Calculated properties

Crystal; Symmetry; System; Method; Remark; Result; measured
PbSn3O4; Cm; at 0.5 GPa; rev-vdW-DF2; -; conduction-band effective mass 0.29 m_0; -
rhombohedral octalithium plumbate; No. 148; -; DFT-LDA; -; theoretical E_g 2.5 eV; -
SnSSe; -; freestanding sheet; HSE06@PBE; doubtful; electron affinity (EA) 4.8 eV; -
trigonal GaBNP; No. 156; at 2 GPa; r2SCAN+rVV10; -; "density of states within about 0.2 eV of the Fermi energy 0.142 states/eV per atom; mean Fermi velocity ⟨v_F⟩ 12.12 10⁵ m/s"; -
tetragonal Ni3Co3Fe2; No. 99; -; MS2; -; "density of states within about 0.2 eV of the Fermi energy 0.588 states/eV per atom; spin polarization P close to the Fermi level -50.09 %; largest atomic spin magnetic moment 2.900 μ_B"; -
trigonal ordered Mg0.5Hg0.5Se; No. 156; -2.25% axial strain in the [1-100] direction; PW91; -; atomic volume 29 Å³ per atom; -
tetragonal ordered Si0.75Sn0.25; No. 115; (001) plane strained biaxially by -0.8%; GFN1-xTB (tight binding); -; lowest zone-center optical phonon frequency (negative if imaginary) 71.64 cm-1; -
orthorhombic CoPdGe2; No. 25; -; MACE-MPA-0 (machine-learned potential); -; atomic volume 14 Å³ per atom; -
tetragonal SnTiBa2O6; No. 123; -2.4% biaxial strain in (100), no Poisson relaxation; GGA-PBE; doubtful; conduction-band effective mass 0.68 m_0; -
cubic SnMn3C; No. 221; -; GGA-PBEsol; -; "density of states within about 0.2 eV of the Fermi energy 0.822 states/eV per atom; spin polarization P close to the Fermi level -34.84 %; largest atomic spin magnetic moment 1.092 μ_B"; ordered moment = 2.5 μB (cubic antiperovskite, for Mn, 6 K, neutron powder diffraction)
niningerite (magnesium sulphide); -; (001) plane strained biaxially by +3%; PBE+D3; -; static dielectric constant ε_0 21; unstrained MgS (rock salt, Fm-3m): static permittivity = 11
K2CaNiF6; P4/mmm; -; PBE+U; -; largest atomic spin magnetic moment 1.840 μ_B; -
rock-salt gallium(III) arsenide; -; -; GGA-PBEsol; -; bulk modulus 85 GPa; GaAs (F-43m): bulk modulus = 75.4 GPa (298 K, adiabatic)
tetragonal Sn2LaKS6; No. 123; -; r2SCAN meta-GGA; doubtful: it includes the strain energy of another functional's geometry; heat of formation -1.0 eV atom⁻¹; -
YScFe2O6; P-3m1; -; MACE-MPA-0 (machine-learned potential); -; bulk modulus 147 GPa; -
monoclinic Ti2YLaO6; No. 6; -; WC; doubtful: it includes the strain energy of another functional's geometry; heat of formation -3.1 eV atom⁻¹; -
monoclinic VTa3Se10; No. 6; -; r2SCAN meta-GGA; -; density of states within about 0.4 eV of the Fermi energy 0.454 states/eV per atom; -
A-type yttrium(III) oxide; No. 164; -; MACE-MPA-0 (machine-learned potential); -; atomic volume 14 Å³ per atom; Y2O3 (Ia-3): volume = 15.07 Å³/atom (298 K, diffraction)
Mg2CdZnO4; P4/mmm; +2% biaxial strain in the (110) plane; PBE+D3; -; theoretical E_g (direct) 2.025 eV; -
Hf3SnO8; P4/mmm; -; PBEsol0; -; theoretical E_g (direct) 3.725 eV; -
orthorhombic FeCu2SiTe4; No. 42; (001) plane strained biaxially by -0.8%; GGA-PBEsol; -; theoretical E_g 0.0 eV; -
tetragonal yttrium tantalate; No. 115; -; SevenNet-l3i5 (machine-learned potential); without LO-TO splitting; maximum zone-center phonon frequency (no LO-TO splitting) 653 cm-1; YTaO4 (M fergusonite (monoclinic)): highest zone-centre phonon = 825 cm⁻¹ (Raman-active modes only, Raman spectroscopy)
tetragonal ordered W0.5Mo0.5O3; No. 123; at 5 GPa; GGA-PBE; -; "unit-cell edge length a 3.793 angstrom; lattice parameter c 7.586 angstrom; mass density 5.717 g/cm³; avg. NN distance r_NN 1.895 angstrom; distance from molybdenum to the closest atom in its first coordination shell 1.892 angstrom; largest Mo–ligand distance in the first coordination shell 1.897 angstrom"; -
W3MoS8; P-6m2; -; rev-vdW-DF2; -; "mass density 6.961 g/cm³; avg. NN distance r_NN 2.415 angstrom; unit-cell edge length a 3.170 angstrom; lattice parameter c 24.77 angstrom; ⟨d⟩ from the S site to its 3 NNs 2.415 angstrom"; -
Zn8S7Se; Pm; +1.5% uniaxial strain along [010]; HSE06@PBE; -; theoretical E_g (direct) 2.910 eV; -
monoclinic Al3In3PAs5; No. 8; -4.5% axial strain in the [001] direction; PET-MAD-S 1.6 (machine-learned potential); -; atomic volume 25 Å³ per atom; -
CoAg; P-6m2; -1.2% uniaxial strain along [1-100]; GGA-PBEsol; -; atomic volume 14 Å³ per atom; -
trigonal Cu3NiCo2; No. 164; -; MACE-MPA-0 (machine-learned potential); -; atomic volume 11 Å³ per atom; -
monoclinic manganese phosphorus trisulfide; No. 12; -; rev-vdW-DF2; -; "distance from sulfur to the closest atom in its first coordination shell 2.044 angstrom; largest S–ligand distance in the first coordination shell 2.045 angstrom"; -
MgSO4; Cmcm; +0.8% uniaxial strain along [010]; GGA-PBEsol; -; "unit-cell edge length a 5.164 angstrom; unit-cell edge length b 7.973 angstrom; lattice parameter c 6.471 angstrom; mass density 3.001 g/cm³; avg. NN distance r_NN 1.568 angstrom; distance from oxygen to the closest atom in its first coordination shell 1.460 angstrom"; "MgSO4 (Cmcm): a = 5.175, b = 7.876, c = 6.495 Å (300 K, diffraction, on the paper's own axes); unstrained MgSO4 (orthorhombic, Cmcm): density = 2.96 g/cm³"
t-zirconium oxide; -; -; optB88-vdW; -; "elastic stiffness c33 276.7 GPa; elastic stiffness c44 19.41 GPa; Poisson's ratio (Hill) 0.345; longitudinal sound speed in the polycrystalline material 6.546 km/s; transverse wave speed c_T in a polycrystalline solid 3.188 km/s; Debye temperature derived from elastic moduli 472.2 K"; "Poisson's ratio = 0.32 (tetragonal, ceramic); ZrO2 (phase not stated): longitudinal speed of sound = 7020 m/s (ceramic, sample density 5.70 g/cm3), transverse speed of sound = 3660 m/s (ceramic, sample density 5.70 g/cm3)"
rhombohedral GaBSb2; No. 160; -; vdW-DF-C09; doubtful; density of states within about 0.2 eV of the Fermi energy 0.038 states/eV per atom; -